First-principles data

With r2SCAN meta-GGA, we obtain for rhombohedral Ba2LaRuO6 [R-3] (+1.5% biaxial strain parallel to (0001)) (remark: not the ground state) a maximum local spin moment of 1.826 Bohr magnetons, a total energy per atom referenced to zero strain of 4.240 meV atom⁻¹ and an average in-plane normal stress (+ tensile, − compressive) of 2.897 GPa. Experiment gives unstrained Ba2LaRuO6 (P-1) an ordered moment of 1.96 μB (powder, for Ru, neutron diffraction).
Calculations on trigonal BeMn3Te4 [P3m1] with r2SCAN meta-GGA (remark: not the ground state) yield a maximum local spin moment of 4.609 Bohr magnetons.
With r2SCAN+rVV10, we obtain for rhombohedral CrSbF6 [R-3] (shear strain of +4.5% between the [1-100] and [0001] directions) a maximum local spin moment of 2.563 Bohr magnetons.
With OFR2, we obtain for monoclinic NiGa2S4 [C2/m] (-4.5% strain applied along the [010] axis) a maximum local spin moment of 1.249 Bohr magnetons.
With r2SCANh, we obtain for trigonal CaMgVI6 [P312] (+1% biaxial strain parallel to (0001)) a maximum local spin moment of 2.679 Bohr magnetons.
With PBEsol+SOC, we obtain for ilmenite NiTiO3 [R-3] (+4.5% strain applied along the [1-100] axis) (remark: not the ground state) a maximum local spin moment of 1.515 Bohr magnetons and a maximum absolute local orbital moment of 0.153 Bohr magnetons. In the lab, unstrained NiTiO3 (ilmenite, R-3) shows an ordered moment of 2.25 μB (for Ni).
Calculations on monoclinic AgMnO2 [C2/m] (-1% biaxial strain parallel to (100)) with HSE06 hybrid DFT (remark: not the ground state) yield a maximum local spin moment of 3.506 Bohr magnetons, a total energy per atom referenced to zero strain of 1.774 meV atom⁻¹ and an average in-plane normal stress (+ tensile, − compressive) of -2.201 GPa.
Calculations on KErPo2 [P63/mmc] with HSE06 hybrid DFT yield a maximum local spin moment of 3.017 Bohr magnetons.